Computed values

We ran HSE06 on TiNbNi2 [Imma] and found that its volume is 13.8 Å^3/atom. When Cs2U2HfTiTe10 [P2/m] is calculated with r2SCAN, the volume is 35.7 Å^3/atom. We ran PBEsol on PdNiCuIn2 [P3m1] and found that its volume is 16.6 Å^3/atom. We ran r2SCAN on FeCo2Pt5Ni2 [P2/m] and found that its volume is 13.4 Å^3/atom. We ran MACE-MPA-0 (machine-learned potential) on RuSbAs [P2_1/c] and found that its volume is 19.4 Å^3/atom. We ran SevenNet-0 (machine-learned potential) on Ti3Co2RuSi3 [Amm2] and found that its volume is 13.5 Å^3/atom. We ran HSE06 on RhAsTe [P2_13] and found that its volume is 19.5 Å^3/atom. We ran r2SCAN on Cd2OSe [I-42d] and found that its volume is 21.6 Å^3/atom. When Y4HfC5 [I4/m] is calculated with PET-OMat-S (machine-learned potential), the volume is 15.5 Å^3/atom. When Ga2BN2P [Imm2] is calculated with HSE06, the volume is 11.6 Å^3/atom. When Li2PtBr6 [P-31m] is calculated with rVV10, the volume is 25.8 Å^3/atom. We ran B3PW91 on ScInGaCrO6 [R3] and found that its volume is 11.0 Å^3/atom. We ran PET-OMAD-S (machine-learned potential) on Mg3Pd4Sb [C2/m] and found that its volume is 16.2 Å^3/atom. When ZrTaNb6 [Amm2] is calculated with PBEsol, the volume is 18.0 Å^3/atom. We ran r2SCAN on Zn2In2GaGe [P1] and found that its volume is 20.0 Å^3/atom. In the lab, TlFeBr4 (Pnna) shows a volume of 33.91 Å³/atom (diffraction). We ran r2SCAN on TlFeBr4 [Pnna] (remark: not the ground state) and found that its volume is 34.5 Å^3/atom. When Ag2GeTe3 [Cc] is calculated with r2SCAN, the volume is 31.3 Å^3/atom. Measurements on SrZnF4 (I41/a) find a volume of 14.42 Å³/atom (diffraction). When SrZnF4 [I41/a] is calculated with MACE-MPA-0 (machine-learned potential), the volume is 15.3 Å^3/atom. We ran PBEsol on Rb2K2Mg4Bi3Sb [I4mm] and found that its volume is 33.7 Å^3/atom. We ran PET-OMat-S (machine-learned potential) on MnCrAl2B2 [C2/m] and found that its volume is 11.3 Å^3/atom. When ScInSi2O7 [Imma] is calculated with r2SCAN, the volume is 9.4 Å^3/atom. We ran Stillinger-Weber (force field) on Hg4ZnSe2Te3 [R3m] and found that its volume is 30.1 Å^3/atom. When ThZrTiO6 [Cm] is calculated with r2SCAN, the volume is 13.8 Å^3/atom. We ran SevenNet-l3i5 (machine-learned potential) on CrRh4 [I4/m] and found that its volume is 13.9 Å^3/atom.